Calculated properties

TaMnCoAl (F-43m), +1.6% biaxial strain in the (110) plane by HSE06 => theoretical smallest direct gap 1.319 eV, energy relative to the unstrained cell 9.911 meV/atom, mean in-plane stress, positive in tension 7.562 GPa
CaZrSiGeO7 (P1, no. 1), -2.4% equibiaxial strain in (001), other strain components zero by HSE06 => theoretical smallest direct gap 6.716 eV, mean in-plane stress, positive in tension -7.976 GPa
bismuth oxyselenide (I4/mmm, no. 139), uniaxial strain ε = +0.75% along [100] by HSE06 => theoretical smallest direct gap 2.087 eV, hole mass (harmonic mean over directions) 0.456 m_e, energy relative to the unstrained cell 0.427 meV/atom, uniaxial stress, positive in tension 0.983 GPa; vs lab value: unstrained Bi2O2Se (I4/mmm): hole mass 0.3 m_e (single crystal, transverse, ARPES)
C12H10I2ZnN2O4 (P-1, no. 2) by GW (G0W0@r2SCAN) => theoretical smallest direct gap 4.063 eV
Pb3SnMgTe5 (R3m), -1% uniaxial strain along [11-20] by vdW-DF2 => theoretical smallest direct gap 0.703 eV
zirconium silicate (Pmmm, no. 47), in the unit cell of GeSiO4 by PBEsol => theoretical smallest direct gap 1.452 eV
PdS6Br2 (P-1, no. 2), uniaxial strain ε = -0.5% along [001] by SOGGA11-X => theoretical smallest direct gap 4.027 eV
Rb2LiAuH6 (I4/mmm, no. 139) by HSE06 => theoretical smallest direct gap 3.610 eV
N (P42/mnm), at 2 GPa by DD-PBE0 => theoretical smallest direct gap 13.17 eV; vs lab value: N2 (Pa-3): optical gap 8.5 eV (film, 6 K, VUV absorption)
K2NiF4-type calcium orthogermanate, +1.5% equibiaxial strain in (100), other strain components zero by HSE06 => theoretical smallest direct gap 5.286 eV, median energy of the optical transitions 11.35 eV, energy relative to the unstrained cell 5.540 meV/atom, mean in-plane stress, positive in tension 5.300 GPa
C2H8N6NiS2 (P2_1/c, no. 14), 1 GPa by DD-r2SCANH => theoretical smallest direct gap 4.820 eV
In4Ga2Se5S (P3m1, no. 156), [1-100] axis strained by +2.4%, remaining dimensions unchanged by B3PW91 (remark: doubtful: a control may not isolate what it is meant to, or may not be quite as described) => theoretical smallest direct gap 1.313 eV
InSbS3 (Cmc2_1, no. 36), in the unit cell of InSbSe3 by MGGAC => theoretical smallest direct gap 1.655 eV
Ba2ZnSeO6 (Fm-3m, no. 225), uniaxial strain ε = +1.2% along [001] by HSEsol => theoretical smallest direct gap 1.058 eV
GaSF (P3m1, no. 156), 1 GPa by HSE06+D3 => theoretical smallest direct gap 4.643 eV, hole mass (harmonic mean over directions) 0.567 m_e
Pb3Hg4STe6 (R3m, no. 160), in the unit cell of Cd3Hg4STe6 by HSE06 (remark: doubtful: a control may not isolate what it is meant to, or may not be quite as described) => theoretical smallest direct gap 0.454 eV